Simulation summary

## WZ InP
DFT-PBE results
elastic tensor component C$_{33}$: 121.1 GPa
elastic tensor component C$_{44}$: 26.19 GPa
ν$_{VRH}$: 0.278
empirical Vickers hardness estimate: 4.734 GPa
longitudinal acoustic velocity (polycrystalline average): 4.711 km/s
transverse wave speed c$_T$ in a polycrystalline solid: 2.612 km/s
observed: InP (F-43m): Poisson's ratio = 0.292 (isotropic average of measured elastic constants), transverse speed of sound = 3.1 km/s; InP (zincblende, F-43m): Knoop hardness = 535 kgf/mm² (300 K), longitudinal speed of sound = 5.13 km/s (300 K)

## rhombohedral BaFe$_2$TiO$_6$ (space group R3)
PBE+U results
maximum site-projected spin moment: 4.042 μ_B

## orthorhombic ordered Al$_{0.75}$In$_{0.25}$P (space group Amm2), +2.25% uniaxial strain along [100], other dimensions held
DFT-PBE results
static dielectric constant ε$_0$: 11.5

## L12 ZrAl$_3$ (space group Pm-3m)
MACE-MPA-0 (machine-learned potential) results
ΔE$_f$: -0.47 eV atom⁻¹
observed: ZrAl3 (I4/mmm): formation enthalpy = -206 kJ/mol (at 298 K, by solution calorimetry)

## orthorhombic NbW$_3$Se$_8$ (space group Pmm2), -1% biaxial strain in the (010) plane
GFN1-xTB (tight binding) results
DOS near E$_F$ (about ±0.4 eV): 0.310 states/eV per atom
strain energy: 2.047 meV atom⁻¹
mean biaxial stress (tension positive): -1.794 GPa

## orthorhombic Y$_3$In$_5$N$_8$ (space group Cmm2), +1.2% biaxial strain in the (001) plane
DFT (LDA) results
remark: doubtful
orientationally averaged effective hole mass (harmonic average): 0.509 m0

## monoclinic Al$_2$TaCo$_3$ (space group Cm)
WC results
net magnetic moment μ: 0.09 μ_B/atom

## hexagonal Pt$_2$Si$_3$ (space group P6$_3$/mmc), -1.5% biaxial strain in the (0001) plane
DFT-PBE results
minimum optical phonon frequency ω$_{min}$ at the Γ point (imaginary modes negative): -25.50 cm⁻¹